Calculated properties

double perovskite LiSr₂ReO₆ (I4/m)
functional: G0W0 from r2SCAN
lowest direct r2SCAN+G0W0 bandgap: 3.82 eV
lowest direct bandgap relative to the fundamental bandgap (one-shot GW from r2SCAN): 0.00 eV

NaLiSn₂S₅ (sodium lithium tin sulfide) (Ama2)
functional: r2SCAN
cell volume per atom: 25.6 Å³ per atom

PbBe₂Ge₂O₇ (Pmn2₁)
functional: r2SCAN
crystallographic density Dx: 5.72 g/cm3
cohesive energy (E_coh): 5.30 eV/atom

RbMn2CuSb2 (P4/nmm)
functional: r2SCAN
crystallographic density Dx: 5.41 g/cm3
energy relative to the most stable decomposition products: 91 meV per atom
cohesive energy (E_coh): 2.95 eV/atom

intermetallic Mn₃PtBe (I4mm)
functional: r2SCAN
remark: the magnetic order is undecided
magnetic moment: 0.00 μB/atom

LiRuIn2 (Fm-3m), compare: mixture
functional: PBEsol
V0 (PBEsol): 16.58 Å³ per atom
energy of formation ΔEf (GGA-PBEsol): -0.162 eV/atom
experiment: volume = 16.69 Å³/atom (diffraction)

Tl2HgF6 (P4mm)
functional: r2SCAN
cell volume per atom: 19.5 Å³ per atom

AgS₄ (silver sulfide) (C2/c)
functional: PBE
calculated minimum direct energy gap: 1.36 eV

CoFe₅O₈ (cobalt iron oxide) (F4̄3m)
functional: r2SCAN+U
crystallographic density Dx: 5.09 g/cm3
energy relative to the most stable decomposition products: 13 meV per atom

Cs3SeS2 (P2/m)
functional: r2SCAN+rVV10
magnetic moment: 0.00 μB/atom

Ba₃MoB₂O₉ (P1)
functional: PBE
E_f: -2.63 eV/atom

Cu₂ZnSiTe₄ (Pmn2₁), no spin
functional: r2SCAN
calculated minimum direct energy gap: 0.68 eV
experiment: Cu2ZnSiTe4 (stannite, I-42m): band gap = 1.47 eV (300 K, direct)

Ni₂ZnB (nickel zinc boride) (Cmcm)
functional: r2SCAN
E_f: -0.13 eV/atom

Sn₂Sb₂Te₅ (P3m1)
functional: rev-vdW-DF2
crystallographic density Dx: 6.30 g/cm3
DOS at the Fermi level: 0.03 per eV per atom

LiMnBO3 (P-6)
functional: PBEsol
crystallographic density Dx: 3.39 g/cm3

TcMnP (Pnma)
functional: r2SCAN
largest atom-resolved magnetic moment: 3.75 μ_B
magnetization: 0.00 T
unsigned degree of spin polarisation at EF: 0.0 %
energetic preference for ferromagnetism over the lowest-lying alternative ordering: -104 meV per magnetic atom

CaZn2As2 (P-3m1)
functional: HSEsol
calculated minimum direct energy gap: 1.25 eV
crystallographic density Dx: 5.21 g/cm3
energy relative to the most stable decomposition products: -100 meV per atom
experiment: density = 5.06 g/cm³ (CaAl2Si2 type, X-ray density, X-ray diffraction)

intermetallic Sc₂Al (P6̄2c)
functional: r2SCAN
cell volume per atom: 21.8 Å³ per atom

Ba3In2S5Cl2 (Amm2)
functional: HSE06
calculated VBM–CBM gap: 2.76 eV

AlCr(BO₃)₂ (R3̄)
functional: PBE
magnetic moment: 0.30 μB/atom

Na₂AcCmTe₄ (I4̄m2)
functional: r2SCAN
calculated minimum direct energy gap: 1.93 eV

B2H2S3 (P-1)
functional: a learned potential, which relaxed it where DFT didn't
relaxed volume (MLIP only): 16.87 Å³ per atom
MLIP formation energy of the MLIP-relaxed structure: -0.282 eV/atom
energy above the convex hull after relaxation with a machine-learned potential alone: 146 meV per atom

VMnSb (P4/nmm)
functional: r2SCAN
remark: the magnetic order is undecided
magnetic moment: 0.32 μB/atom

intermetallic YTaOs (P4/nmm)
functional: PBE
cell volume per atom: 22.3 Å³ per atom